Computed values

At the rev-vdW-DF2 level, CoFe3Te4 (space group P-4m2, No. 115) shows a cell length a of 3.681 Å, a cell length c of 12.55 Å, a mass density of 7.191 g/cm3, an average nearest-neighbour interatomic distance of 2.528 Å, a distance from tellurium to the closest atom in its first coordination shell of 2.479 Å and a maximum first-shell bond length around tellurium of 2.577 Å.
At the LDA (VWN) level, GeBi2Sb2S7 (space group P3m1) shows a calculated Eg of 0.37 eV.
According to LAK, PdCu5Sn2 (space group Pm) (+0.5% uniaxial strain along [100]) has a calculated Eg of 0.00 eV.
According to GGA-PBEsol, CaTiO3 (space group R3m) has an enthalpy of formation of -3.19 eV atom⁻¹. When CaTiO3 (β) is measured, the formation enthalpy is -1660.6 kJ/mol (298 K).
At the GGA-PBEsol level, zinc blende gallium bismuthide (space group F-43m, No. 216) shows a cell length a of 6.333 Å, a mass density of 7.289 g/cm3 and an average nearest-neighbour interatomic distance of 2.742 Å.
At the GGA-PBE level, WNbS3Se (space group P3m1, No. 156) shows a density of electronic states g(E) within roughly 0.2 eV on either side of the Fermi level of 0.442 states/eV per atom.
According to GGA-PBEsol, ordered Y3Sc0.5In0.5N4 (space group R-3m, No. 166) (-1% isotropic strain within the (10-10) plane) has an E_strain of 3.430 meV atom⁻¹ and an average in-plane stress (σxx + σyy)/2 (tensile > 0) of -3.922 GPa.
According to optB88-vdW, SnCdO2 (space group P4/nmm, No. 129) (under 1 GPa) has an effective mass of electrons of 0.60 m₀.
At the LDA level, thallous fluoride (TlF) (space group Fm-3m, No. 225) shows an effective mass of electrons of 0.26 m₀.
At the PET-OMat-S (machine-learned potential) level, Fe2Ge (space group P63/mmc, No. 194) shows an enthalpy of formation of -0.04 eV atom⁻¹.
According to PET-OMat-S (machine-learned potential), Ti2Fe4SnC (space group P4/mmm) (-1.2% biaxial strain in the (100) plane) has an E_strain of 3.286 meV atom⁻¹ and an average in-plane stress (σxx + σyy)/2 (tensile > 0) of -3.798 GPa.
According to rigid-ion Morse (force field), Mn3Co2O5 (space group R-3m) (-1.5% biaxial strain in the (11-20) plane) has a volume of 10.2 Å³/atom.
According to PET-OMat-S (machine-learned potential), Ni3Co5SiGe3 (space group P3m1, No. 156) has a single-crystal elastic constant C44 of 41.09 GPa, a VRH Poisson's ratio of 0.409, an aggregate compressional wave velocity VP of 4.912 km s⁻¹, a transverse sound velocity vt of the polycrystalline aggregate of 1.929 km s⁻¹ and a θD from elastic constants of 288.2 K.
At the GGA-PBE level, ordered Hf0.75Zr0.25O2 (space group I-42m, No. 121) (under biaxial strain of +2% in the (001) plane, other dimensions fixed) shows an average nearest-neighbour interatomic distance of 2.081 Å, a distance from oxygen to the closest atom in its first coordination shell of 2.075 Å and a maximum first-shell bond length around oxygen of 2.100 Å.
According to PET-OMat-S (machine-learned potential), Hg3Mn (space group P4/mmm, No. 123) has a single-crystal elastic constant C11 of 61.36 GPa, a single-crystal elastic constant C12 of 25.75 GPa, a single-crystal elastic constant C13 of 44.04 GPa, a single-crystal elastic constant C33 of 56.32 GPa, a single-crystal elastic constant C44 of 8.70 GPa and a highest zone-center phonon frequency of the computed cell of 101.4 cm^-1.
According to LDA, NiAs-type molybdenum mononitride (space group P63/mmc, No. 194) (-1.5% isotropic strain within the (11-20) plane) has a density of electronic states g(E) within roughly 0.2 eV on either side of the Fermi level of 0.458 states/eV per atom and a Fermi-surface average of vF of 6.987 10⁵ m/s.
At the GGA-PBE level, CdCoO3 (space group Pnma, No. 62) (remark: doubtful: differences from other cells or methods may come from unequal k-meshes, smearings or other settings) shows a degree of spin polarisation around EF of -50.59 %.
At the GGA-PBEsol level, ordered Sn0.5Ge0.5 (space group P-3m1, No. 164) shows a density of electronic states g(E) within roughly 0.2 eV on either side of the Fermi level of 0.239 states/eV per atom, a Fermi-surface average of vF of 4.443 10⁵ m/s, a Voigt–Reuss–Hill shear modulus of 21.10 GPa, a modulus of elasticity (Hill average) of 55.38 GPa, a single-crystal elastic constant C11 of 71.89 GPa and a single-crystal elastic constant C12 of 37.39 GPa.
At the GGA-PBE level, Sn2AgNi2 (space group P3m1, No. 156) shows an enthalpy of formation of -0.07 eV atom⁻¹.
According to CHGNet 0.3.0 (machine-learned potential), glaserite-type K1.5Na0.5CrO4 has a volume of 17.0 Å³/atom. In experiments on it, the volume is 15.97 Å³/atom (diffraction).
At the GGA-PBEsol level, VO2(B) (space group C2/m) (remark: doubtful) shows a maximum atom-resolved spin moment of 1.109 Bohr magnetons.
According to optB88-vdW, manganese monosilicide (MnSi) (space group P63/mmc, No. 194) (initially NiAs-type) has a density of electronic states g(E) within roughly 0.2 eV on either side of the Fermi level of 0.956 states/eV per atom, a Fermi-surface average of vF of 2.868 10⁵ m/s, a degree of spin polarisation around EF of -6.14 % and a maximum atom-resolved spin moment of 0.148 Bohr magnetons. In the lab, MnSi (B20, P213) shows an ordered moment of 0.4 μB (for Mn, approximate, low-temperature helical phase).
According to GGA-PBE, AgAu (space group P-6m2, No. 187) has a mass density of 14.08 g/cm3, an average nearest-neighbour interatomic distance of 2.927 Å, a cell length a of 2.927 Å, a cell length c of 4.847 Å and a shortest Au nearest-neighbor distance of 2.927 Å.
At the GGA-PBEsol level, Ruddlesden-Popper MnSr2O4 (uniaxially strained by -2% along [110]) shows a volume of 12.4 Å³/atom. When unstrained MnSr2O4 (I4/mmm) is measured, the volume is 12.80 Å³/atom (diffraction).
According to GGA-PBEsol, rutile germanium oxide (remark: doubtful) has a single-crystal elastic constant C12 of 189.9 GPa, a VRH Poisson's ratio of 0.266 and an aggregate compressional wave velocity VP of 8.296 km s⁻¹. When it is measured, the C12 is 188.2 GPa (single crystal, ultrasonics), the Poisson's ratio is 0.26 (tetragonal, isotropic average) and the longitudinal speed of sound is 8.56 km/s (rutile, 298 K).
According to B3LYP, ordered Mg0.5Zn0.5WO4 (space group P2, No. 3) (under 12 GPa) has a calculated Eg of 4.76 eV.
According to WC, HfAl2SrO6 (space group P4/mmm, No. 123) has a hole effective mass mh* harmonically averaged over directions of 0.826 m₀.
At the MACE-MPA-0 (machine-learned potential) level, Al6InP2Sb5 (space group R3m, No. 160) shows a softest optical mode frequency at q = 0 (negative if unstable) of 25.39 cm^-1.
At the GGA-PBE level, NiCoTiSi6 (space group P3m1, No. 156) shows a density of electronic states g(E) within roughly 0.2 eV on either side of the Fermi level of 0.266 states/eV per atom.
At the GGA-PBEsol level, Al5GaP3As3 (space group P3m1, No. 156) (+2% isotropic strain within the (0001) plane) shows an effective mass of electrons of 0.15 m₀.
At the mBJ level, CdF2 (space group Pnma) (on the lattice of CaF2) shows a calculated direct band gap of 6.139 eV. Experiment gives unstrained CdF2 (Fm-3m) a smallest direct gap of 8.4 eV.
According to GFN1-xTB (tight binding), a 2D sheet of WNbS2Se2 (both in-plane lattice constants changed by +1.5%) (remark: doubtful: it relaxed to a cell whose proportions differ from the given one's by over 8%) has a density of electronic states g(E) within roughly 0.2 eV on either side of the Fermi level of 0.473 states/eV per atom, an E_strain of 4.848 meV atom⁻¹ and a mean in-plane stress (σxx + σyy)/2 (negative in compression) of 1.393 N/m.